First-principles data

formula; symmetry; system; measured; functional; remark; result
OsAs2Se; P21/c; -; -; HSE; -; computed band gap 0.40 eV
Ta2VB4; Immm; (015) surface; -; r²SCAN; -; work function 4.76 eV
monoclinic Al₇O₉; C2/m; -; -; r²SCAN; -; volume 10.3 Å³ per atom
tetragonal scheelite bismuth vanadate; -; -; BiVO4 (Pbcn): volume 13.46 Å³/atom (diffraction); r²SCAN; -; volume 12.7 Å³ per atom
LaAl3Te6; I422; (110) surface; -; r²SCAN; -; surface energy 0.31 J/m²
cubic Co₂MnNb(331) surface; Fm-3m; -; -; r²SCAN; -; work function 4.40 eV
rhombohedral ordered In₀.₅Ga₁.₅O₃; R3m; -; -; HSE06+D3; -; formation energy -1.88 eV per atom
Sr2TeS; R-3m; -; -; HSE; -; "computed least direct gap 3.10 eV; computed band gap with spin-orbit coupling 2.15 eV"
BaSr3Te2Se2; R-3m; -; -; r²SCAN; -; "shear modulus 24 GPa; Young's modulus 59 GPa"
orthorhombic CoTiB₃(111) surface; Cmcm; spin polarization neglected; -; r²SCAN; -; work function 4.61 eV
orthorhombic Pd₅Sb; Cmmm; -; -; r²SCAN; -; computed band gap 0.00 eV
tetradymite-type Sb₂Te₂Se; -; Zn-on-Sb substitution (ZnSb); -; a hydrogen-like model (on r²SCAN+rVV10's band mass); a hydrogen-like estimate; "defect's deepest level, from the nearer band edge 0.00 eV; Zn's acceptor level above the valence-band top 0.00 eV"
trigonal WTl₂O₆; P321; -; -; r²SCAN+U; -; computed band gap 1.53 eV
rhombohedral Y₇CaSi₈Te₂₄; R3; -; -; r²SCAN+rVV10; the magnetic order is undecided; magnetic moment 0.03 μB per atom
KNi4As2; R-3m; -; -; r²SCAN; -; "density 6.11 g/cm³; energy above competing phases 27 meV/atom; cohesive energy 3.91 eV/atom; states at Fermi level 0.87 per eV per atom"
tetragonal SnOs₂Sc₃Cs; I4/mmm; -; -; r²SCAN; -; "density 7.21 g/cm³; energy above competing phases 95 meV/atom; cohesive energy 5.00 eV/atom; states at Fermi level 0.48 per eV per atom"
La2SiC; Cmcm; -; -; r²SCAN; -; formation energy -0.36 eV per atom
tetragonal Pd₈Th; I4/mmm; -; -; r²SCAN; -; bulk modulus 162 GPa
tetragonal W₂TiB₄(112) surface; P4₂/mmc; -; -; r²SCAN; -; surface energy 2.52 J/m²
SrCe2O4; Fd-3m; -; -; r²SCAN; -; "density 5.42 g/cm³; energy above competing phases 43 meV/atom; cohesive energy 6.43 eV/atom"
cubic BiMg₃N(210) surface; Pm-3m; -; -; r²SCAN; -; surface energy 0.96 J/m²
monoclinic ThY₆CaC₁₀; Pm; -; -; GGA-PBEsol; -; magnetic moment 0.00 μB per atom
Rb3Al11O18; P-3m1; -; -; r²SCAN+rVV10; -; bulk modulus 123 GPa
monoclinic VRb₂Se₃(20-1) surface; C2/m; -; -; r²SCAN+rVV10; -; surface energy 0.26 J/m²